{"compound": "O4 Ta1 Ti1", "space_group": "Cmm2", "method": "PBEsol", "K_0 [GPa]": 228}
{"compound": "Cs1 In2 K1 Sb8", "space_group": "P2", "system": "temperature: 600, carriers: electrons, doping: 19", "method": "AMSET, without screening, in r²SCAN with spin-orbit coupling", "n-type carrier mobility at 600 K computed with AMSET [cm² V⁻¹ s⁻¹]": 17, "Seebeck coefficient calculated with AMSET at 600 K and an electron concentration of 10¹⁹ cm⁻³ [uV/K]": -488}
{"compound": "Ba1 Mg2 P4 Sr1 Zn2", "space_group": "P21/m", "method": "r²SCAN+rVV10", "mean atomic volume [Å3/atom]": 22.0}
{"compound": "B4 Ru1 W1", "space_group": "P-6m2", "method": "r2SCAN", "absorption length at 30.4 nm (TDDFT) [nm]": 25.9, "absorption length at 58.4 nm (TDDFT) [nm]": 5.7, "reflectance at a wavelength of 30.4 nm from time-dependent density functional theory [%]": 0.76, "reflectance at a wavelength of 58.4 nm from time-dependent density functional theory [%]": 45.3}
{"compound": "N1 Nb13 Zr1", "space_group": "P4/mmm", "method": "anisotropic Eliashberg theory in PBEsol", "T_c obtained by solving the anisotropic Eliashberg equations [K]": 13.8}
{"compound": "O2 Pb1 Tl2", "space_group": "Cm", "method": "rev-vdW-DF2", "magnetic moment [μB/atom]": 0.00}
{"compound": "Hf5 N4 Zr1", "space_group": "C2/m", "method": "r2SCAN", "E_p,mid/E_p,max of the three principal plasma energies": 0.85, "solar absorption efficiency of a flat surface [%]": 43, "visible light transmission (VLT) at 200 nm film thickness [%]": 0.00, "plasmonic figure of merit −ε′/ε″ at 555 nm": 0.12, "spectral reflectance at 555 nm [%]": 54, "555 nm reflectivity contrast between light polarizations [points]": 4}
{"compound": "B2 C16 Ca1", "space_group": "Cm", "system": "no spin", "method": "r2SCAN", "crystal density [g/cm^3]": 1.93, "cohesive energy of the solid [eV per atom]": 7.24}
{"compound": "Co2 Lu1 Si2", "space_group": "P4/nmm", "method": "r2SCAN", "room-temperature resistivity [micro-ohm cm]": 52.1}
{"compound": "Ag1 Al1 Mg2 S4", "space_group": "I-42m", "method": "r2SCAN", "mean atomic volume [Å3/atom]": 21.9}
{"compound": "PdUS2", "space_group": "P21/c", "method": "r2SCAN", "crystal density [g/cm^3]": 8.67, "formation energy ΔE_cp relative to the most competing phases [meV per atom]": 61, "cohesive energy of the solid [eV per atom]": 5.21}
{"compound": "Sc2CBr", "space_group": "R-3m", "method": "r2SCAN", "magnetic moment [μB/atom]": 0.00}
{"compound": "N3 Ti3 Zr1", "space_group": "C2/m", "method": "r²SCAN with the coupling to phonons", "Sommerfeld coefficient γ (r2SCAN, SOC-corrected where applicable) [mJ/(mol K²)]": 11.09}
{"compound": "ZrTi2", "space_group": "C2/m", "system": "(11-2) surface", "method": "r2SCAN", "work function φ [eV]": 3.89}
{"compound": "weberite Sr2Sb2O7", "method": "r2SCAN", "magnetic moment [μB/atom]": 0.00}
{"compound": "Ga4 O11 V2", "space_group": "P213", "method": "a learned potential, harmonic, on a structure that the potential relaxed and DFT didn't", "frequency of the softest zone-centre optic mode with a machine-learning interatomic potential (negative when imaginary) [1/cm]": 30, "maximum phonon frequency at Γ from a machine-learned interatomic potential (no NAC) [1/cm]": 1068, "lowest phonon frequency at cell-doubling wavevectors from a machine-learning potential (negative if imaginary) [1/cm]": 29, "MLIP minimum phonon frequency ω_min (negative if imaginary, otherwise 0) [1/cm]": 0, "highest phonon frequency from a machine-learned interatomic potential [1/cm]": 1073, "average vibrational frequency calculated with a machine-learned force field [1/cm]": 408}
{"compound": "C15b Laves phase CaMgNi4", "method": "r2SCAN", "K_0 [GPa]": 117}
{"compound": "B1 Li1 Se2", "space_group": "P-4m2", "system": "temperature: 300, grain: 20", "method": "r²SCAN+rVV10", "phonon thermal conductivity κ_ph in the direction where it is highest, from the Boltzmann equation with r2SCAN at room temperature [W/(m K)]": 39.99, "direction-averaged phonon thermal conductivity of the isotopically pure crystal at room temperature from the Boltzmann transport equation with r2SCAN [W/(m K)]": 35.15, "fractional four-phonon contribution to the inverse lifetime of heat-carrying phonons at room temperature from Boltzmann transport theory at the r2SCAN level [%]": 6.0, "phonon mean free path at 50% cumulative lattice thermal conductivity at room temperature (BTE, r2SCAN) [nm]": 63.6, "κ_lat along the a axis at room temperature from the phonon Boltzmann equation in r2SCAN [W/(m K)]": 39.99, "κ_L along b at room temperature (r2SCAN, phonon BTE) [W/(m K)]": 39.99}
{"compound": "Zn2SiO4-III", "method": "DD-r²SCANH with spin-orbit coupling", "computed bandgap energy [eV]": 6.62, "experiment": "Zn2SiO4 (willemite, R-3): band gap 5.4 eV"}
{"compound": "Ni2 P2 Rb1", "space_group": "I4/mmm", "method": "r2SCAN", "crystal density [g/cm^3]": 4.47, "formation energy ΔE_cp relative to the most competing phases [meV per atom]": 35, "cohesive energy of the solid [eV per atom]": 3.93, "DOS at the Fermi level [per eV per atom]": 0.44}
{"compound": "Al2 N4 Sn1 Zn1", "space_group": "Pc", "system": "(110) facet", "method": "r2SCAN", "remark": "may be polar", "surface energy per unit area [J/m^2]": 2.10}
{"compound": "LiZnNbO4", "space_group": "Imma", "method": "r²SCANh", "remark": "without LO-TO splitting", "top zone-centre optical mode [1/cm]": 774, "experiment": "LiZnNbO4 (P4122): highest zone-centre phonon 816.1 cm⁻¹ (powder, Raman at room temperature)"}
{"compound": "LaMg2TaN4", "space_group": "P3121", "method": "r2SCAN", "enthalpy of formation [eV per atom]": -1.33}
{"compound": "WN", "space_group": "Pm-3m", "method": "r2SCAN", "enthalpy of formation [eV per atom]": -0.48, "experiment": "WN (δ, WC-type, P-6m2): formation enthalpy -24.5 kJ/mol (298 K)"}
{"compound": "Sc4HfN5", "space_group": "Immm", "method": "Ziman's formula (on r²SCAN's electron-phonon coupling, with PBEsol's spin-orbit correction)", "temperature coefficient of the phonon-limited resistivity at room temperature (r2SCAN, with any spin-orbit correction) [% per K]": 0.528}
{"compound": "NbSbF10", "space_group": "P-1", "method": "HSE06", "computed E_g^dir [eV]": 6.97}
{"compound": "Ba1 F2 O3 W1", "space_group": "P21", "method": "HSE06", "static ε_r": 19.0}
{"compound": "ScAsS", "space_group": "P3m1", "method": "PBEsol", "mean atomic volume [Å3/atom]": 20.1}
{"compound": "F1 Mg3 N3 Ta1", "space_group": "Pm-3m", "method": "PBEsol", "crystal density [g/cm^3]": 6.46, "formation energy ΔE_cp relative to the most competing phases [meV per atom]": 76, "DOS at the Fermi level [per eV per atom]": 0.14}
{"compound": "As2 Se1 Te2", "space_group": "P21/c", "system": "temperature: 600, bands: hse06, carriers: electrons, doping: 19", "method": "strained cells' stresses (r²SCAN+rVV10)", "longitudinal modulus used as AMSET input [GPa]": 39}
{"compound": "In3BrCl3", "space_group": "R3c", "method": "r²SCAN+rVV10, from the Fermi surface", "⟨ħω_p⟩ [eV]": 1.43}
{"compound": "TiTa3O6", "space_group": "R-3", "method": "r²SCAN+U", "computed E_g^dir [eV]": 0.85, "computed fundamental gap including spin–orbit effects [eV]": 0.73}